With BLYP, we obtain for YIn<sub>2</sub>N<sub>3</sub> (space group C2/c) (-1.5% (001) biaxial strain) a computed bandgap of 1.1 eV. With MACE-MPA-0 (machine-learned potential), we obtain for Ga2AlN3 (space group P3m1) (-1% biaxial strain in the (0001) plane) a cell volume per atom of 11 Å3/atom. Calculations on a sheet of TeMoO6 with PBEsol+SOC (remark: doubtful) yield a VBM depth below vacuum of 8.0 eV. Calculations on Y<sub>2</sub>MgZrO<sub>6</sub> (space group P2<sub>1</sub>/c) with DFT (PBE) yield a ⟨d<sub>NN</sub>⟩ (Mg site, 4-fold coordination) of 2.067 Å. With HSE03, we obtain for YGaAl<sub>2</sub>N<sub>4</sub> (space group Pmmm) a computed bandgap of 2.7 eV. Calculations on ordered Ga<sub>0.625</sub>Al<sub>0.375</sub>Se (space group P3m1) with DFT-LDA yield a ΔH<sub>f</sub> of -0.6 eV/atom. Calculations on WMo3S7Te (space group P3m1) (-1% biaxial strain in the (0001) plane) with PBE+D3(BJ) yield a computed bandgap of 0.4 eV. Calculations on ScInAl<sub>2</sub>As<sub>4</sub> (space group P3m1) (-1.5% (0001) biaxial strain) with DFT-LDA yield a reciprocal of the direction-averaged inverse hole effective mass of 0.287 m_e, a ΔE vs. the undeformed cell of 4.200 meV atom⁻¹ and an average in-plane stress (tensile positive) of -1.803 GPa. With DFT (PBEsol), we obtain for Ti<sub>3</sub>VAl<sub>2</sub>C<sub>2</sub> (space group P3m1) (-1% (0001) biaxial strain) a cell volume per atom of 13 Å3/atom. With DFT (PBE), we obtain for Ta<sub>5</sub>NbN<sub>6</sub> (space group Cm) (under an applied pressure of 5 GPa) a N(E) within ~0.4 eV of E<sub>F</sub> of 0.113 states/eV per atom. Calculations on NbWO<sub>4</sub> (space group Pmn2<sub>1</sub>) with DFT (PBEsol) yield a ΔH<sub>f</sub> of -2.3 eV/atom. With GFN1-xTB (tight binding), we obtain for InGa<sub>5</sub>N<sub>6</sub> (space group Cm) (+1% (001) biaxial strain) a cell volume per atom of 14 Å3/atom. With DFT (PBE), we obtain for ferroelectric lithium metaniobate (space group R3c) (-2.4% (11-20) biaxial strain) a unit cell dimension c of 13.68 Å, a density of 4.656 g/cc, a mean nearest-neighbor separation of 1.911 Å, a shortest O–neighbor distance in the first coordination shell of 1.872 Å, a distance from oxygen to the furthest atom in its first coordination sphere of 2.320 Å and a lattice strain Δd/d<sub>0</sub> of the (11-20) planes of 1.632 %. In the lab, unstrained LiNbO3 (R3c) shows a = 5.152, c = 13.834 Å (powder XRD) and a density of 4.7 g/cm³ (single crystal, trigonal 3m). Calculations on C15 ZrV<sub>2</sub> (space group Fd-3m) (-1.2% (001) biaxial strain) with DFT (PBEsol) yield a lowest zone-center optical phonon frequency (negative if imaginary) of 108.7 cm-1. With DFT (PBE), we obtain for HfWMoC<sub>2</sub> (space group R3m) a cell volume per atom of 13 Å3/atom. Calculations on PbSnS<sub>2</sub> (space group R-3m) (constrained to the PbSnSe<sub>2</sub> lattice) with DFT (PBE) yield a computed bandgap of 0.3 eV. Measurements on unstrained PbSnS2 (Pnma) find an optical gap of 1.05 eV. With MACE-MPA-0 (machine-learned potential), we obtain for MnFePtNi (space group Cmmm) a bulk modulus K of 156 GPa. Calculations on HfVO<sub>4</sub> (space group P4/mmm) (under an applied pressure of 12 GPa) with DFT (PBE) yield a magnetic moment of 0.2 μB/atom. With DFT (PBEsol), we obtain for NbW (space group P4/mmm) a N(E) within ~0.2 eV of E<sub>F</sub> of 0.637 states/eV per atom and a mean Fermi velocity ⟨v<sub>F</sub>⟩ of 7.424 10⁵ m/s. With PET-OMat-S (machine-learned potential), we obtain for In3GaSb4 (space group P-43m) a ΔH<sub>f</sub> of -0.1 eV/atom. Calculations on BaSrZr<sub>2</sub>O<sub>6</sub> (space group P4/mmm) (+1.5% (001) biaxial strain) with PBE0@PBE yield a computed min. direct gap of 5.996 eV. With DFT (PBE), we obtain for Na<sub>2</sub>TaNbS<sub>6</sub> (space group P4/m) (under an applied pressure of 6 GPa) a N(E) within ~0.2 eV of E<sub>F</sub> of 0.183 states/eV per atom. With DFT (PBEsol), we obtain for TiV<sub>3</sub>O<sub>6</sub> (space group R3) (+1% biaxial (0001) strain at constant perpendicular cell length) a total DOS at the Fermi energy of 0.629 states/eV per atom, a spin polarization ratio near the Fermi energy of 34.07 %, a maximum local spin moment of 1.269 μ_B, a ΔE vs. the undeformed cell of 2.961 meV atom⁻¹ and an average in-plane stress (tensile positive) of 4.626 GPa. Calculations on ZnIn2S4 (space group I-4) with DFT (PBEsol) yield an electron effective mass of 0.18 m_e.